First-principles data

| crystal | symmetry | case | theory | remark | result | experiment |
|---|---|---|---|---|---|---|
| intermetallic CuAl7 | Pmmm, no. 47 | - | MACE-MPA-0 (machine-learned potential) | - | ΔH_f -0.02 eV/atom | - |
| rock-salt ZrC | Fm-3m | - | DFT (PBE) | - | density ρ 6.572 g/cc; average nearest-neighbor distance 2.354 angstrom; cell parameter a 4.708 angstrom; ⟨d_NN⟩ (Zr site, 6-fold coordination) 2.354 angstrom | density = 6.46 g/cm³ (B1, directly measured density), a = 4.698 Å (B1 (NaCl), MC_x) |
| tantalum niobium sulfide TaNbS5 | Pmm2, no. 25 | - | DFT (PBE) | - | N(E) within ~0.4 eV of E_F 0.350 states/eV per atom | - |
| intermetallic RhCu3 | Cmme, no. 67 | with the lattice vectors of CoCu3 | WC | - | N(E) within ~0.2 eV of E_F 0.644 states/eV per atom | - |
| magnesium cadmium zinc sulfide Mg3CdZn2S6 | P3m1, no. 156 | - | MACE-MPA-0+D3(BJ) (machine-learned potential) | - | ΔH_f -1.13 eV/atom | - |
| ordered Ba0.5Sr0.5RuO3 | Imm2, no. 44 | biaxial ε_∥ = +1%, (001) plane | SevenNet-l3i5 (machine-learned potential) | - | V/N 13.2 Å3/atom | - |
| KH3F4 | R-3c | +4.5% uniaxial strain along [1-100] | PET-MAD-S 1.6 (machine-learned potential) | doubtful: it relaxed to a cell whose proportions differ from the given one's by over 8% | V/N 11.6 Å3/atom | unstrained KH3F4 (R-3c): volume = 11.86 Å³/atom (diffraction) |
| ZnTiIr2 | Fm-3m | -2.4% biaxial strain in the (111) plane, other dimensions held | PET-OMAD-S (machine-learned potential) | - | lowest Γ-point phonon frequency excluding acoustic modes (imaginary reported as negative) 178.1 cm-1 | - |
| lanthanum scandium oxide LaScO3 | P3m1, no. 156 | pressure: 2 GPa | rSCAN | - | electron effective mass m* 0.99 m₀ | - |
| intermetallic CeCu3GaAl | P2/m, no. 10 | - | PET-OMat-S (machine-learned potential) | - | lowest Γ-point phonon frequency excluding acoustic modes (imaginary reported as negative) 81.57 cm-1 | - |
| ordered HfSiSe0.5S0.5 | P4mm, no. 99 | - | rev-vdW-DF2 | without LO-TO splitting | highest-frequency Γ mode without LO–TO splitting 339 cm-1 | - |
| ordered Hf0.5Ti0.5B | Pmc21, no. 26 | uniaxially strained by -1% along [100] | rSCAN | - | N(E) within ~0.2 eV of E_F 0.447 states/eV per atom | - |